Calculations on B2AsP (P-4m2) with LDA yield an average electron effective mass of 0.33 mₑ.

With PBEsol, we obtain for CrAl3 (I4/mmm) (+2% uniaxial strain along [001], other dimensions held) (remark: not the ground state) an electronic DOS in a window of about ±0.2 eV centered on the Fermi energy of 0.447 states/eV per atom, an electron spin polarization in an energy window around EF of 13.78 %, a maximum site-projected spin moment of 2.140 Bohr magnetons, a MCA energy (positive for easy-axis anisotropy) of 0.008 meV atom⁻¹, a K_MCA (> 0 for an easy axis) of 0.090 MJ/m³ and an element-resolved orbital moment for the most magnetic element of -0.007 Bohr magnetons.

Calculations on Y2ZrIr3 intermetallic (P4/mmm) (+2% biaxial strain in the (001) plane) with BLYP (remark: doubtful) yield an electronic DOS in a window of about ±0.2 eV centered on the Fermi energy of 0.629 states/eV per atom.

With PET-OMat-S (machine-learned potential), we obtain for NbRuNiSi3 (niobium ruthenium nickel silicide) (R3m) (remark: without LO-TO splitting) a highest phonon wavenumber at q = 0 (without LO–TO splitting) of 322 1/cm.

With r2SCAN, we obtain for Al3GaSe6 (aluminum gallium selenide) (Cm) (+3% biaxial strain in the (001) plane, other dimensions held) (remark: doubtful) an average electron effective mass of 0.33 mₑ.

Calculations on Ti2IrAl5 intermetallic (C2/m) with r2SCAN+D3(BJ)-ATM yield an electronic DOS in a window of about ±0.2 eV centered on the Fermi energy of 0.472 states/eV per atom.

With PET-MAD-S 1.6 (machine-learned potential), we obtain for Ba2Sr2Zn (I4/mmm) an incompressibility of 15 GPa.

Measurements on WO3 (P21/c) find a volume of 13.24 Å³/atom (diffraction). Calculations on tungstia (WO3) (P-421m) with PBEsol yield a volume per atom of 13.9 Å3/atom.